rock-salt ScS [Fm-3m] by r2SCAN-L → atomic volume 17.6 Å3/atom [measured: volume = 17.23 Å³/atom (diffraction)]
indium gallium arsenide (InGa₆As₇) [#160] by DFT-HSE06 → computed band gap 0.89 eV
Ti-Nb-Sn compound TiNb₂Sn [#40] by SevenNet-0 (machine-learned potential) (remark: without LO-TO splitting) → highest optical phonon frequency at Γ 180 cm^-1
YZrInGa [P4mm], on the lattice of ScZrInGa by DFT-PBEsol → average DOS within approximately ±0.2 eV of the Fermi level 0.819 states/eV per atom, Drude plasma energy ħω_p averaged over directions 4.300 eV, Drude plasma frequency for light polarized in the basal plane 4.841 eV, ħω_p,c 2.932 eV, ρ_0λ averaged over transport directions 12.40 10⁻¹⁶ Ω m², ρλ figure of merit for basal-plane transport 9.622 10⁻¹⁶ Ω m²